Formula & Space group & Case & Functional & Result & observed \\
\hline
ZrNb$_2$Pt & Ama2, #40 & - & r²SCAN & lattice constant a 5.244 Å; b-axis lattice constant 7.453 Å; unit-cell edge length c 7.423 Å; crystal density 10.81 g/cm3; mean NN distance 2.691 Å; shortest Zr–neighbor distance in the first coordination shell 2.609 Å & - \\
ZrMnZn$_3$Hg & R3m, #160 & +1.6% uniaxial strain along [0001] & PBEsol & lattice constant a 4.999 Å; unit-cell edge length c 13.23 Å; crystal density 9.448 g/cm3; mean NN distance 2.647 Å; shortest Hg–neighbor distance in the first coordination shell 2.614 Å; longest Hg bond length in the first coordination shell 3.000 Å & - \\
Mo$_2$NbSnS$_8$ & Amm2, #38 & - & r²SCAN+D3(BJ) & lattice constant a 12.15 Å; b-axis lattice constant 6.776 Å; unit-cell edge length c 11.48 Å; crystal density 4.639 g/cm3; mean NN distance 2.440 Å; shortest Sn–neighbor distance in the first coordination shell 2.554 Å & - \\
Sn2GePb & I-42d & -0.75% uniaxial strain along [001] & r²SCAN & lattice constant a 6.472 Å; unit-cell edge length c 12.69 Å; crystal density 6.465 g/cm3; mean NN distance 2.730 Å; shortest Pb–neighbor distance in the first coordination shell 2.906 Å; longest Pb bond length in the first coordination shell 2.906 Å & - \\
CaAuIn & Pnma, #62 & at 1 GPa & r²SCAN & lattice constant a 7.342 Å; b-axis lattice constant 4.605 Å; unit-cell edge length c 8.380 Å; crystal density 8.251 g/cm3; mean NN distance 2.895 Å; shortest In–neighbor distance in the first coordination shell 2.782 Å & CaAuIn (Pnma): a = 7.382, b = 4.594, c = 8.394 Å (diffraction, on the paper's own axes) \\
CoPd$_4$In$_5$ & P4/mmm, #123 & - & PBEsol & lattice constant a 3.177 Å; unit-cell edge length c 16.48 Å; crystal density 10.57 g/cm3; mean NN distance 2.775 Å & - \\
Sc$_2$GaF$_9$ & P$\bar{3}$m1, #164 & -1.2% uniaxial strain along [0001] & HSE06 & lattice constant a 5.617 Å; unit-cell edge length c 6.776 Å; crystal density 2.966 g/cm3; mean NN distance 1.943 Å; shortest Sc–neighbor distance in the first coordination shell 2.010 Å; longest Sc bond length in the first coordination shell 2.024 Å & - \\
Hg$_4$ZnSeTe$_4$ & I$\bar{4}$m2, #119 & -2% biaxial strain in the (001) plane & r²SCAN & lattice constant a 4.439 Å; unit-cell edge length c 32.91 Å; crystal density 7.463 g/cm3; mean NN distance 2.735 Å; shortest Te–neighbor distance in the first coordination shell 2.662 Å; longest Te bond length in the first coordination shell 2.828 Å & - \\
CuNb$_{13}$O$_{33}$ & C2/m, #12 & +1.5% biaxial strain in the (100) plane & HSE06 & lattice constant a 22.27 Å; b-axis lattice constant 3.853 Å; unit-cell edge length c 15.67 Å; crystal density 4.444 g/cm3; mean NN distance 1.856 Å; shortest Cu–neighbor distance in the first coordination shell 1.815 Å & CuNb13O33 (C2/m): a = 22.485, b = 3.818, c = 15.378 Å (single crystal, 294 K, single-crystal diffraction, on the paper's own axes) \\
Zn$_2$In$_2$GaGe & P1, #1 & +0.8% biaxial strain in the (001) plane & r²SCAN & lattice constant a 4.095 Å; b-axis lattice constant 5.318 Å; unit-cell edge length c 6.273 Å; crystal density 6.920 g/cm3; mean NN distance 2.691 Å; shortest Ga–neighbor distance in the first coordination shell 2.674 Å & - \\
La$_2$Pd$_2$Au$_3$ & C2/m, #12 & +1.5% biaxial strain in the (010) plane & r²SCAN & lattice constant a 10.23 Å; b-axis lattice constant 4.314 Å; unit-cell edge length c 7.388 Å; crystal density 11.71 g/cm3; mean NN distance 2.877 Å; shortest Au–neighbor distance in the first coordination shell 2.796 Å & - \\
CoPtNi$_2$Si$_4$ & I4mm, #107 & +1.2% biaxial strain in the (001) plane & r²SCAN & lattice constant a 3.704 Å; unit-cell edge length c 14.16 Å; crystal density 8.272 g/cm3; mean NN distance 2.308 Å; shortest Ni–neighbor distance in the first coordination shell 2.299 Å; longest Ni bond length in the first coordination shell 2.299 Å & - \\